Computed values

Within TM, ZrTiSe3Te (space group Cm) (-3% biaxial strain in the (100) plane, other dimensions held) is found to have a density of states within about 0.2 eV of the Fermi energy of 0.245 states/eV per atom.

Within PBEsol, Ca2BiInS5 (space group Cmc21) is found to have a CBM effective mass of 0.27 m₀.

Co2 Cu1 Zr3 (space group P4/mmm) ((001) biaxial strain, ε = -0.5%) was studied in PBEsol, where its density of states within about 0.2 eV of the Fermi energy equals 0.981 states/eV per atom, its E(ε) − E(0) equals 0.717 meV/atom and its average in-plane stress (σxx + σyy)/2 (tensile > 0) equals -0.912 GPa.

Within PBEsol, Hf2 O8 Ti1 Zr1 (space group P-42m) (+1% (001) biaxial strain, out-of-plane dimension fixed) (remark: doubtful) is found to have a reciprocal of the direction-averaged inverse hole effective mass of 2.355 m₀.

Within r2SCAN0, Ir1 O6 Sc3 (space group R-3) ((0001) biaxial strain, ε = +1%) is found to have a calculated smallest direct gap of 4.927 eV.

Within PET-OMat-S (machine-learned potential), Au6In2SnSb (space group Pmm2) is found to have a mean atomic volume of 23 A^3/atom.

thiourea phase I (CH4N2S) was studied in HSE06+D3, where its calculated VBM–CBM gap equals 4.6 eV.

Within PBEsol, Ca3 Cr1 Hf1 O7 (space group I4mm) is found to have a formation energy from the elements of -2.9 eV/atom.

C5H13Cl3N2Zn (space group P21) (4 GPa) was studied in rVV10, where its mean atomic volume equals 9 A^3/atom. Experiment gives C5H13Cl3N2Zn (P21) at ambient pressure a volume of 11.21 Å³/atom (293 K, diffraction).

Within HSE06, layered hexagonal MgMoN2 (under +4.5% shear between [11-20] and [0001]) is found to have a calculated smallest direct gap of 2.425 eV, a median optical excitation energy of 6.240 eV, an E(ε) − E(0) of 11.24 meV/atom and a shear stress component of 8.386 GPa.

C7H11NO5 (space group P-1) (+2% uniaxial strain along [010], other dimensions held) was studied in HSE06+D3(BJ) (remark: doubtful: the cell may not be fully relaxed), where its E(ε) − E(0) equals 0.110 meV/atom.

Within GLLB-SC, Ca2SnSiP4 (space group I-4) is found to have a reciprocal of the direction-averaged inverse hole effective mass of 0.514 m₀.

Ti2MoS2Se4 (space group P3m1) (on the lattice of Nb2MoS2Se4) was studied in HSE06, where its calculated VBM–CBM gap equals 0.5 eV.

C6H18SSi2 (space group C2/c) (at 4 GPa) was studied in r2SCAN+D3(BJ), where its mean atomic volume equals 8 A^3/atom. As measured, C6H18SSi2 (C2/c) at ambient pressure has a volume of 10.43 Å³/atom (100 K, diffraction).

Al2 Pd5 Zn1 (space group Cmmm) was studied in HSE06 (remark: doubtful: it includes the strain energy of another functional's geometry), where its formation energy from the elements equals -0.9 eV/atom.

F6 Ga1 K1 Ni1 (space group P312) was studied in r2SCAN, where its D_calc equals 3.498 g/cm³, its mean distance to the closest neighbouring atom equals 2.001 Å, its cell length a equals 5.204 Å, its unit-cell edge length c equals 5.698 Å and its average nearest-neighbor distance at the 4-coordinate Ni site equals 2.007 Å.

Ga5 Sn1 Sr5 (space group P-6m2) was studied in PET-MAD-S 1.6 (machine-learned potential), where its formation energy from the elements equals -0.6 eV/atom.

Within MACE-MPA-0 (machine-learned potential), Hf1 N7 Nb5 V1 (space group I4mm) is found to have a bulk elastic modulus of 294 GPa.

Within LDA, F1 N1 Si1 Sn1 Sr6 (space group F-43m) (remark: doubtful: it includes the strain energy of another functional's geometry) is found to have a formation energy from the elements of -1.2 eV/atom.

Tl2CdZnF6 (space group Fm-3m) was studied in PBEsol, where its D_calc equals 7.603 g/cm³, its mean distance to the closest neighbouring atom equals 2.243 Å, its cell length a equals 8.490 Å and its average nearest-neighbor distance at the 12-coordinate Tl site equals 3.003 Å.

Within MACE-MPA-0 (machine-learned potential), O9 Sc4 Sr3 (space group R3) is found to have a Voigt–Reuss–Hill shear modulus of 63.46 GPa, an isotropic Young's modulus in the Voigt–Reuss–Hill (VRH) scheme of 162.7 GPa, an elastic tensor component C11 of 232.6 GPa, an elastic tensor component C12 of 95.31 GPa, an elastic tensor component C13 of 49.62 GPa and an elastic tensor component C33 of 264.3 GPa.

neptunium monotelluride (space group Fm-3m) was studied in TASK, where its calculated VBM–CBM gap equals 0.0 eV.

Mg1 Pb3 Se4 (space group R-3m) (+1.5% axial strain in the [1-100] direction) was studied in HSE06, where its calculated smallest direct gap equals 0.927 eV.

Within r2SCANh, Mg1 O3 Sn2 (space group Pmn21) ((001) biaxial strain, ε = +1%) is found to have a calculated VBM–CBM gap of 2.2 eV.